With r2SCAN+D3(BJ), we obtain for Sr2FeO3Cl (space group P4/nmm, no. 129) a density of electronic states g(E) within roughly 0.4 eV on either side of the Fermi level of 0.114 states/eV per atom, a near-EF spin polarization of -50.76 % and a largest single-site spin moment (m_max) of 3.998 Bohr magnetons. When Sr2FeO3Cl (P4/nmm) is measured, the ordered moment is 3.929 μB (for Fe, 4 K, neutron powder diffraction).
With r2SCAN+rVV10, we obtain for Nb4Te5S3 (space group Cm, no. 8) an average distance from the Nb site to its first coordination shell of 2.652 angstrom.